| crystal | symmetry | system | expt. | theory | remark | result |
|---|---|---|---|---|---|---|
| β-Li₂SO₄ | #14 | - | formation enthalpy = -343.33 kcal/mol (β) | PBE | doubtful: it includes the strain energy of another functional's geometry | formation enthalpy -1.80 eV/atom |
| BN | #42 | atomically thin sheet, 5 layers | BN (hexagonal (layered), P63/mmc): smallest direct gap = 6.42 eV (film, 300 K, photocurrent excitation spectroscopy) | LDA | - | computed smallest direct gap 3.882 eV |
| Ba4ScSbTa2O12 | P4/mmm | - | - | HSEsol | - | computed band gap 0.00 eV |
| (110)-oriented HfPtSi surface | #62 | 10.0 Å film | - | PBE | - | computed band gap 0.00 eV |
| MgCdZnTe3 | P3m1 | (11-20) surface, 6.8 Å film | - | HSE06@PBE | - | computed band gap 2.52 eV |
| (112̄0)-oriented Cd₂STe surface | #160 | 8.9 Å film | - | PBE0@PBE | - | ionization potential 6.43 eV |
| (112̄0)-oriented Tl₂TiF₆ surface | #164 | 5.9 Å film | - | PET-MAD-S 1.6 (machine-learned potential) | - | surface formation energy 0.25 J/m^2 |
| TiSi₂O₆ | #21 | - | - | LDA | - | lattice parameter a 5.123 angstrom; lattice parameter b 9.369 angstrom; c-axis length 5.798 angstrom |